Computed values

We ran PBEsol on the (110) surface of V4MnAl (P4/mmm) (6.3 Å film) (remark: doubtful) and found that its net magnetic moment μ is 0.26 μ_B/atom. We ran PBEsol on the (100) NiPdCo surface (C2/m, No. 12) (slab thickness = 5.3 Å) and found that its net magnetic moment μ is 1.00 μ_B/atom. When the (110) surface of Sc3CoIn2 (P4/mmm) (9.0 Å film) is calculated with vdW-DF2, the net magnetic moment μ is 0.00 μ_B/atom. When a (110) film of MnNi3Ga (about 8 Å thick (on the ordered crystal's own axes), with Pd for the outermost Ni) is calculated with HISS, the net magnetic moment μ is 1.13 μ_B/atom. We ran WC on SnRhCoSc (Pmmm, No. 47) and found that its net magnetic moment μ is 0.19 μ_B/atom. We ran r²SCAN on rock salt plutonium monoantimonide and found that its net magnetic moment μ is 2.51 μ_B/atom. In experiments on it, the net moment is 0.335 μB/atom (by magnetisation measurements). We ran PBEsol+U on the (110) CrSc₂F₈ surface (C2/m, No. 12) (slab thickness = 15.3 Å) and found that its net magnetic moment μ is 0.36 μ_B/atom. We ran r²SCAN on gamma′-Ni3Al (Pm-3m) and found that its net magnetic moment μ is 0.22 μ_B/atom. In experiments on it, the saturation moment per atom is 0.0575 μB (L12). When a (101̄1) slab of Pt₄Co (film thickness ~7 Å, {733}-oriented with respect to the parent cubic axes, Ir in place of the outermost Pt) is calculated with vdW-DF-cx, the net magnetic moment μ is 0.55 μ_B/atom. When the (100) surface of KScRu2O6 (Imm2) (8.4 Å film) is calculated with HSE06, the net magnetic moment μ is 0.40 μ_B/atom. We ran r²SCAN on the (001) orthorhombic CoMnGe surface (slab thickness = 7.0 Å) and found that its net magnetic moment μ is 1.60 μ_B/atom. We ran r²SCAN on the (100) Ni₄PtCo₂ surface (Imm2, No. 44) (slab thickness = 5.1 Å) and found that its net magnetic moment μ is 1.12 μ_B/atom. We ran r²SCAN on the (110) Co₃Ir₄Ru surface (P4/mmm, No. 123) (slab thickness = 5.6 Å) (remark: doubtful) and found that its net magnetic moment μ is 0.92 μ_B/atom. When GaIn₃Fe₂Se₈ (C2, No. 5) is calculated with HSE06, the net magnetic moment μ is 0.57 μ_B/atom. We ran PBEsol on the (10-11) surface of Ti2V2W3 (R-3m) (11.2 Å film) and found that its net magnetic moment μ is 0.15 μ_B/atom. When PtCr₃Zr₈ (C222, No. 21) is calculated with r²SCAN, the net magnetic moment μ is 0.38 μ_B/atom. When Ga₂Cu₆Ti₃Ta (Cm, No. 8) is calculated with HSE06, the net magnetic moment μ is 0.46 μ_B/atom. We ran BLYP on the (101̄0) Co₂CdF₆ surface (P3̄1m, No. 162) (slab thickness = 13.4 Å) and found that its net magnetic moment μ is 0.67 μ_B/atom. We ran HSE06 on the (100) surface of orthorhombic YFeO3 (Pnma) (11.1 Å film) (remark: doubtful: the run may have ended in a false, metastable or unconverged electronic or spin state) and found that its net magnetic moment μ is 0.70 μ_B/atom. When a free-standing 2D crystal of MoZnF₆ (C2/m, No. 12) (1-layer-thick film) is calculated with HSE06+SOC, the net magnetic moment μ is 0.25 μ_B/atom. When CoCaO (P4₂/mmc, No. 131) is calculated with r²SCAN, the net magnetic moment μ is 0.33 μ_B/atom. When the (001) IrNa₂O₄ surface (C2/m, No. 12) (slab thickness = 5.2 Å) is calculated with HSE06, the net magnetic moment μ is 0.14 μ_B/atom. We ran r2SCAN+rVV10 on the (110) Al₅CuPtCo surface (P4mm, No. 99) (slab thickness = 10.0 Å) and found that its net magnetic moment μ is 0.09 μ_B/atom. When the (110) VWO₄ surface (I4₁md, No. 109) (slab thickness = 4.7 Å) is calculated with PBEsol, the net magnetic moment μ is 0.17 μ_B/atom.